Relaxed structures from a DFT study of S on O's site in BaTiO3 (R3m)

They can include metastable forms and reference structures, such as a clean host or a free molecule. Learned potentials proposed many of the starting structures, and made any amorphous part.

A periodic cell (Ba12O35STi12, charge +4), relaxed in DD-RSH-CAM with forces of up to 0.17 eV/Å left:
60
Lattice="-5.6797 6.5584 -4.6628 2.8399 8.198 4.6628 5.6797 6.5584 -4.6628" pbc="T T T"
O -2.799 9.839 -6.943
O 1.393 12.342 -6.935
O -1.344 12.387 -6.876
O 2.798 9.77 -6.785
O 0.041 14.837 -6.825
Ti -0.05 12.976 -5.745
Ba -2.7 11.597 -4.763
Ba 5.617 6.591 -4.664
O -4.153 9.071 -4.698
O 2.76 6.512 -4.56
O -1.383 9.091 -4.559
O 0.002 11.517 -4.612
Ba 2.736 11.487 -4.612
O 1.449 13.944 -4.574
O 4.209 13.939 -4.613
O -1.398 13.987 -4.605
O 2.834 16.327 -4.589
O -2.877 6.504 -4.534
O 1.339 9.015 -4.545
Ba 0.11 16.435 -4.474
O 4.407 9.203 -3.991
Ti 2.83 14.774 -3.657
Ti -0.049 9.739 -3.557
Ti -3.011 5.055 -3.496
S 4.666 9.376 -2.45
O -4.119 10.799 -2.377
Ba 2.814 18.036 -2.354
O -1.512 5.731 -2.256
Ba 2.403 7.91 -2.311
Ba -2.841 8.242 -2.317
O -0.137 8.192 -2.278
Ba 0.023 13.178 -2.324
Ba 5.701 13.224 -2.332
O 4.233 15.555 -2.291
O 1.2 5.71 -2.227
O 1.528 10.602 -2.208
O -1.397 10.755 -2.231
O 2.918 12.919 -2.207
O -2.756 13.149 -2.21
O -1.349 15.648 -2.235
O 1.404 15.593 -2.237
Ti -0.206 6.509 -1.31
Ti -2.68 11.618 -1.26
Ti 5.506 16.335 -1.315
Ti 0.004 16.443 -1.311
Ti 2.573 11.551 -1.032
Ba 2.767 14.726 -0.055
O -0.03 5.068 0.046
Ba -0.033 9.819 0.008
O 4.299 12.228 0.046
O 2.878 9.851 0.117
O -1.445 12.321 0.103
O 1.361 12.289 0.074
O 7.041 12.346 0.054
O 1.517 7.471 0.177
Ti 0.558 3.659 0.905
Ti 2.881 8.244 1.042
Ti 5.64 13.044 0.978
Ba 2.775 11.455 2.291
O 1.349 9.097 2.548

A periodic cell (Ba12O35STi12, charge +3, atomic moments summing to 0.8 μB), relaxed in r2SCAN with forces of up to 0.22 eV/Å left:
60
Lattice="-5.6797 6.5584 -4.6628 2.8399 8.198 4.6628 5.6797 6.5584 -4.6628" pbc="T T T"
Ba -0.066 9.853 -6.953
O -1.376 12.342 -6.977
O 1.434 12.3 -7.003
O 0.118 14.772 -6.976
O 2.863 9.851 -6.922
Ti -0.122 13.243 -5.88
O -2.816 6.568 -4.65
O 2.905 6.658 -4.673
O -4.194 8.96 -4.726
O 1.442 8.995 -4.658
Ba -2.753 11.557 -4.693
Ba 2.633 11.578 -4.727
O -1.379 13.962 -4.691
O 1.479 18.825 -4.686
Ba -0.032 6.537 -4.597
Ba 5.656 6.555 -4.624
O -1.396 9.006 -4.613
O -0.015 11.443 -4.608
O 4.274 13.848 -4.596
O 1.436 13.951 -4.603
O 2.866 16.321 -4.579
Ba 0.038 16.38 -4.554
O 4.143 9.562 -3.807
Ti 2.755 14.77 -3.551
Ti -0.111 9.903 -3.516
Ti -2.955 4.867 -3.374
S 4.231 10.447 -2.467
O 1.443 5.656 -2.366
O 0.049 18.073 -2.361
Ba 0.011 3.279 -2.312
Ba 2.605 8.014 -2.253
Ba -2.772 8.168 -2.282
O -4.074 10.644 -2.317
O -1.362 10.623 -2.306
O 2.829 13.029 -2.253
O -2.789 13.096 -2.252
Ba -0.059 13.127 -2.342
Ba 5.715 13.186 -2.289
O 1.456 15.537 -2.297
O 4.25 15.544 -2.289
O -1.359 15.585 -2.291
O -1.412 5.7 -2.24
O -0.022 8.088 -2.224
O 1.38 10.649 -2.231
Ti 0.036 16.23 -1.155
Ti 5.437 16.312 -1.183
Ti -0.129 6.55 -1.132
Ti -2.814 11.604 -1.117
Ti 2.541 11.564 -1.06
Ba -0.07 9.803 0.026
O 4.297 12.251 -0.03
O 0.15 4.861 0.051
O 1.455 7.394 0.13
O 2.826 9.842 0.072
O -1.399 12.288 0.065
O 1.364 12.321 0.095
Ti 0.497 3.34 1.112
Ti 2.74 8.297 1.19
Ti 5.584 13.015 1.201
O 1.481 9.071 2.406
